[GGA-PBEsol] Zn3BeTe4 in P-43m: mean atomic volume = 26.3 Å^3/atom
[r²SCAN+D3(BJ)] Zr3SnSSe7 in P3m1: mean atomic volume = 25.4 Å^3/atom
[BEEF-vdW] IrTaSi in F-43m, -3% uniaxial strain along [111]: mean atomic volume = 17.3 Å^3/atom [expt.: unstrained IrTaSi (Pnma): volume 14.64 Å³/atom (diffraction)]
[GGA-PBEsol] wurtzite boron phosphide, -1.6% uniaxial strain along [0001]: mean atomic volume = 11.4 Å^3/atom [expt.: unstrained BP (F-43m): volume 11.77 Å³/atom (diffraction)]
[SCAN+rVV10] Ge3STe5 in P3m1: mean atomic volume = 25.8 Å^3/atom
[PET-OMAD-S (machine-learned potential)] Cd2MgS2Se in Imm2: mean atomic volume = 25.1 Å^3/atom
[HSE06] NiAs-type vanadium monosulfide: mean atomic volume = 12.9 Å^3/atom [expt.: volume 14.21 Å³/atom (diffraction)]
[r²SCAN] AuNaRb2O in P4/mmm: mean atomic volume = 28.6 Å^3/atom
[mBEEF] Ti2As in P4/nmm: mean atomic volume = 15.7 Å^3/atom
[LDA] SnSe (tin selenide) in P3m1 (remark: doubtful: it relaxed to a cell whose proportions differ from the given one's by over 8%): mean atomic volume = 27.2 Å^3/atom [expt.: SnSe (Fm-3m): volume 27.27 Å³/atom (diffraction)]
[HSE06] GaAgPdHf in F-43m: mean atomic volume = 16.9 Å^3/atom
[PET-MAD-S 1.6 (machine-learned potential)] Ag2Au2SnPbO4 in C2, -0.5% biaxial strain in the (001) plane: mean atomic volume = 17.2 Å^3/atom
[HSE03] ZnAl2Mo3V6 in Immm: mean atomic volume = 13.9 Å^3/atom
[r²SCAN] SiO2 in Pna21 (remark: doubtful: two programs disagree under PBEsol): mean atomic volume = 14.7 Å^3/atom [expt.: SiO2 (P3221): volume 12.54 Å³/atom (diffraction)]
[OFR2] Hg3Cd3S4Te2 in P3m1: mean atomic volume = 28.2 Å^3/atom
[HSE06+D3(BJ)] α-SnO in P4/nmm, -3% uniaxial strain along [110]: mean atomic volume = 16.2 Å^3/atom [expt.: unstrained SnO (P4/nmm): volume 18.13 Å³/atom (296 K, diffraction)]
[r²SCAN] Hf2Ta3VC4 in C2: mean atomic volume = 13.3 Å^3/atom
[PET-MAD-S 1.6 (machine-learned potential)] ZnCu2GeS3Te in Cm: mean atomic volume = 20.5 Å^3/atom
[r²SCAN+D3(BJ)-ATM] HfBaAs2O8 in C2/m: mean atomic volume = 15.7 Å^3/atom
[HSE06] ordered In0.4Ga0.6Sb0.6As0.4 in R3m: mean atomic volume = 28.8 Å^3/atom
[SevenNet-0+D3(BJ) (machine-learned potential)] ordered Al1.5Ga2.5CO4 in P1: mean atomic volume = 13.3 Å^3/atom
[HISS] ordered CuIn0.5Al0.5S2 in I-42m: mean atomic volume = 19.8 Å^3/atom
[SevenNet-0 (machine-learned potential)] CsBrF2 in Pnnm, +1.5% biaxial strain in the (010) plane (remark: doubtful: it relaxed to a cell whose proportions differ from the given one's by over 8%): mean atomic volume = 29.7 Å^3/atom
[GGA-PBEsol] In in I4/mmm, +2% uniaxial strain along [001]: mean atomic volume = 25.6 Å^3/atom [expt.: unstrained In (I4/mmm): volume 25.49 Å³/atom (diffraction)]
[r²SCAN] ZrCu2P2 in P-3m1: mean atomic volume = 15.4 Å^3/atom
[EAM (force field)] NiPt in R-3m, +1.5% biaxial strain in the (10-10) plane: mean atomic volume = 12.8 Å^3/atom
[r²SCAN] ordered In0.375Ga0.625N in P3m1: mean atomic volume = 12.9 Å^3/atom
[HSE06] Ga3B2NAs4 in R3m: mean atomic volume = 16.6 Å^3/atom
[GGA-PBEsol] ordered Sc0.5Al0.5N in I41/amd, -1.5% biaxial strain in the (110) plane: mean atomic volume = 9.7 Å^3/atom
[PET-OMAD-S (machine-learned potential)] PbSnSi2CGe3 in Cm: mean atomic volume = 21.8 Å^3/atom
[r²SCAN+rVV10] TiNi (nitinol) in Pnma: mean atomic volume = 13.2 Å^3/atom [expt.: TiNi (P21/m): volume 13.69 Å³/atom (diffraction)]
[HSE06] LuSc3In2N6 in P3m1: mean atomic volume = 12.1 Å^3/atom